First-principles data

We ran DFT-PBE on SnSi4C2Ge3 in Cm (+2% uniaxial strain along [001]) and found that its electronic density of states near the Fermi level (within about 0.2 eV) is 0.130 states/eV per atom, its E(ε) − E(0) is 4.279 meV/atom and its axial stress under uniaxial loading (tensile positive) is 3.981 GPa.

When wurtzite gallium(III) nitride (+1% [11-20] uniaxial strain) is calculated with Stillinger-Weber (force field), the E(ε) − E(0) is 1.003 meV/atom and the axial stress under uniaxial loading (tensile positive) is 2.815 GPa.

We ran DFT (LDA) on Hf1 O8 Si2 Ti1 in No. 119 (-2.4% biaxial strain parallel to (001)) and found that its theoretical direct band gap is 2.759 eV.

We ran DFT (LDA) on rock-salt magnesia (+1.5% biaxial strain parallel to (111)) and found that its average volume per atom is 9.2 Å³ per atom. Experiment gives unstrained MgO (Fm-3m) a volume of 9.28 Å³/atom (77 K, diffraction).

When K1 Li1 Te1 in No. 129 is calculated with SevenNet-l3i5 (machine-learned potential), the lowest optical phonon frequency at Γ (imaginary shown as negative) is 59.80 1/cm.

We ran DFT-PBE on Cl2 F6 V1 W1 in No. 225 and found that its E_f is -1.74 eV per atom.

We ran DFT-PBE on FeB-type titanium monosilicide (+3% [010] uniaxial strain) and found that its longest Ti–neighbour distance in the first coordination sphere is 2.742 Å and its average transverse strain is -0.819 %.

When a two-dimensional (2D) nanosheet of Mg1 O3 Sn2 (uniaxially strained by +4% along a shortest lattice vector, transverse dimensions unchanged) is calculated with DFT (LDA), the E(ε) − E(0) is 13.96 meV/atom and the 2D uniaxial stress σ (positive in tension) is 3.158 N/m.

When Al1 La2 O6 Sc1 in No. 123 (under 3 GPa pressure) is calculated with DFT-PBEsol, the theoretical energy band gap is 2.82 eV.

We ran DFT-PBE on Au1 Na1 O1 in No. 67 (remark: doubtful) and found that its reciprocal of the direction-averaged inverse hole effective mass is 1.657 mₑ.

When Cl1 Ni3 P1 Y2 in No. 160 is calculated with DFT (LDA) (remark: doubtful: it includes the strain energy of another functional's geometry), the E_f is -0.70 eV per atom.

When Fe1 O2 Zn1 in No. 12 (using the FeNiO2 cell parameters) is calculated with revPBE (remark: doubtful), the electronic density of states near the Fermi level (within about 0.4 eV) is 0.550 states/eV per atom.

When HfSnPtSe6 in P3m1 (+1% uniaxial strain along [1-100]) is calculated with HSEsol (remark: doubtful: the step to a band edge, which was taken from another method's bands, may not hold here), the theoretical direct band gap is 1.325 eV.

When Ge1 Ni1 Pt1 Si1 in No. 4 (-2.25% [100] uniaxial strain) is calculated with DFT-PBE, the electronic density of states near the Fermi level (within about 0.2 eV) is 0.444 states/eV per atom, the E(ε) − E(0) is 2.044 meV/atom and the axial stress under uniaxial loading (tensile positive) is -1.908 GPa.

When Fe2 Ni3 Pt3 in No. 25 (+2.4% biaxial strain parallel to (001)) is calculated with PET-OMat-S (machine-learned potential), the average volume per atom is 13.5 Å³ per atom.

We ran MACE-MPA-0+D3(BJ) (machine-learned potential) on CuAu-ordered AgInSe2 in P-4m2 and found that its lowest optical phonon frequency at Γ (imaginary shown as negative) is 22.92 1/cm.

We ran DFT-PBE on ScInN2 in R-3m and found that its E_f is -0.78 eV per atom.

When Al1 In1 O3 in No. 74 is calculated with HSE06@PBE, the theoretical direct band gap is 3.557 eV.

When Ca3SeTe2 in P-6m2 is calculated with DFT (LDA), the theoretical energy band gap is 1.45 eV.

When a sheet of ScSbSe2Te (+2% biaxial strain in its plane) is calculated with DFT-PBE (remark: without LO-TO splitting), the highest optical phonon frequency at Γ is 237 1/cm.

We ran DFT-r2SCAN on RhAuSn2 in P-3m1 and found that its E_f is -0.34 eV per atom.

We ran GW (G0W0@PBEsol) on BiBr (bismuth monobromide) in No. 12 and found that its theoretical direct band gap is 1.362 eV.

When C4 Hf1 Y1 in No. 47 is calculated with DFT-PBEsol, the unit cell dimension a is 2.733 Å, the unit-cell parameter b is 3.615 Å, the unit cell dimension c is 6.120 Å, the crystal density is 8.664 g/cm3, the avg. NN distance rNN is 1.887 Å and the shortest bond length from Y to its first coordination sphere is 2.724 Å.

We ran rigid-ion Morse (force field) on ordered Mg0.25Zn0.75O in No. 156 (-1% [0001] uniaxial strain) and found that its average volume per atom is 11.7 Å³ per atom.

When Ge1 O8 Si1 Zr2 in No. 65 is calculated with DFT-PBE, the average electron effective mass is 0.43 mₑ.

When Cr1 Ga1 O7 Zn4 in No. 194 is calculated with PBE+U, the unit cell dimension a is 3.251 Å and the unit cell dimension c is 33.27 Å.

We ran DFT-PBEsol on Ge2 Ir1 Ni3 Si2 in No. 6 ((001) biaxial strain, ε∥ = +3%, ε⊥ = 0) and found that its avg. NN distance rNN is 2.363 Å, its shortest bond length from Ge to its first coordination sphere is 2.394 Å and its longest Ge–neighbour distance in the first coordination sphere is 2.879 Å.

When a two-dimensional (2D) nanosheet of GeS (germanium monosulfide) is calculated with HSE06@PBE, the E_vac − E_CBM is 2.96 eV.

When Sn2GeSi in Pmm2 (+1% uniaxial strain along [001], other dimensions held) is calculated with MACE-MPA-0 (machine-learned potential), the E(ε) − E(0) is 0.664 meV/atom and the axial stress under uniaxial loading (tensile positive) is 0.748 GPa.

When B1 Ga1 N1 P1 in No. 187 (+0.5% biaxial strain parallel to (0001)) is calculated with PET-OMat-S+D3(BJ) (machine-learned potential), the average volume per atom is 15.9 Å³ per atom.

When NbAs (niobium arsenide) in No. 109 is calculated with MACE-MPA-0 (machine-learned potential), the G_Hill is 96.12 GPa, the Young's modulus (Voigt–Reuss–Hill average) is 244.1 GPa, the second-order elastic constant C11 is 323.7 GPa, the second-order elastic constant C12 is 144.8 GPa, the second-order elastic constant C13 is 115.6 GPa and the second-order elastic constant C33 is 225.5 GPa.

We ran DFT-PBEsol on zinc-blende scandium mononitride in No. 216 and found that its average volume per atom is 14.2 Å³ per atom. In the lab, ScN (Fm-3m) shows a volume of 11.39 Å³/atom (diffraction).